DFT results

Compound  Space group  Case  Theory  Atomic volume [Å^3/atom]  experiment
cobalt indium antimonide Co2InSb  No. 4  -0.75% [001] uniaxial strain  DFT-r2SCAN  15  -
ScAu2  I4/mmm  -  DFT-PBEsol  18  -
α-quartz GeO2  No. 152  -  DFT-PBE  14  volume = 13.54 Å³/atom (298 K, diffraction)
beryllium zinc oxide BeZnO2  No. 156  biaxially strained by +1.5% in the (0001) plane  PET-MAD-S 1.6 (machine-learned potential)  9  -